Simulation summary

Task: estimate the r²SCAN result for SrCaLa4In2N2 (I4/mmm, No. 139) (+1.2% axial strain in the [110] direction).
Answer: average volume per atom 27 Å³ per atom

Q: What does GFN1-xTB (tight binding) give for In4NP2As (Pmm2, No. 25)?
A: The average volume per atom is 24 Å³ per atom.

Q: What does HSE give for Pb5SSe2Te2 (R3m, No. 160)?
A: The average volume per atom is 31 Å³ per atom.

Q: What does SevenNet-l3i5 (machine-learned potential) give for CaLaNi2Si4 (Amm2, No. 38)?
A: The average volume per atom is 18 Å³ per atom.

Q: What does GGA-PBEsol give for Zn5S2SeTe2 (R3m) (+1% uniaxial strain along [1-100])?
A: The average volume per atom is 23 Å³ per atom.

Task: estimate the optB88-vdW result for NbS (P-6m2, No. 187).
Answer: average volume per atom 16 Å³ per atom
In experiments on it, the volume is 15.55 Å³/atom (diffraction).

Task: estimate the optB86b-vdW result for CuAl5 (P-1, No. 2).
Answer: average volume per atom 15 Å³ per atom

Task: estimate the N12 result for NbAs2 (C2/m, No. 12) ((100) biaxial strain, ε = +1.5%).
Answer: average volume per atom 18 Å³ per atom
Measurements on unstrained NbAs2 (C2/m) find a volume of 18.01 Å³/atom (295 K, diffraction).

Q: What does HSE give for MgHfNi2 (Cmmm, No. 65)?
A: The average volume per atom is 15 Å³ per atom.

Task: estimate the optB88-vdW result for Pt2ZrS4Te2 (P3m1).
Answer: average volume per atom 23 Å³ per atom

Q: What does r²SCAN give for HgHfO3 (R-3c, No. 167)?
A: The average volume per atom is 13 Å³ per atom.

Task: estimate the GGA-PBEsol result for MgCdO2 (R-3m) (+0.8% biaxial strain in the (0001) plane).
Answer: average volume per atom 11 Å³ per atom

Task: estimate the GGA-PBEsol result for HfMoGe4 (C2/m, No. 12).
Answer: average volume per atom 16 Å³ per atom

Q: What does SCAN+rVV10 give for LiAlTe2 (P-3m1, No. 164)?
A: The average volume per atom is 24 Å³ per atom.

Q: What does SCAN+rVV10 give for AlAs (P4_2/mnm, No. 136)?
A: The average volume per atom is 24 Å³ per atom.
Experimentally, AlAs (F-43m) has a volume of 22.67 Å³/atom (diffraction).

Q: What does r²SCAN give for Sr4GeS5 (I4/mmm, No. 139)?
A: The average volume per atom is 26 Å³ per atom.

Q: What does LDA give for ZrInSe (P4/nmm)?
A: The average volume per atom is 20 Å³ per atom.

Q: What does r2SCAN+D3(BJ)-ATM give for CaBiSbTiO6 (R3)?
A: The average volume per atom is 14 Å³ per atom.

Task: estimate the PET-OMAD-S (machine-learned potential) result for CuAlSe2 (P4_2/m, No. 84).
Answer: average volume per atom 25 Å³ per atom
Measurements on CuAlSe2 (I-42d) find a volume of 21.54 Å³/atom (diffraction).

Q: What does r²SCAN give for CdZn3Se2Te2 (Cm) (+3.6% biaxial strain in the (001) plane)?
A: The average volume per atom is 28 Å³ per atom.

Task: estimate the r²SCAN result for YSc3O8 (Cm, No. 8).
Answer: average volume per atom 11 Å³ per atom

Q: What does SOGGA give for Hf2ZrS6 (Cm, No. 8) (+1% axial strain in the [100] direction)?
A: The average volume per atom is 21 Å³ per atom.

Task: estimate the HISS result for TaIrRhAl (R3m, No. 160).
Answer: average volume per atom 15 Å³ per atom

Task: estimate the r2SCANh result for cubic antiperovskite Sr3GeO.
Answer: average volume per atom 26 Å³ per atom
Experiment gives Sr3GeO (Pnma) a volume of 25.73 Å³/atom (diffraction).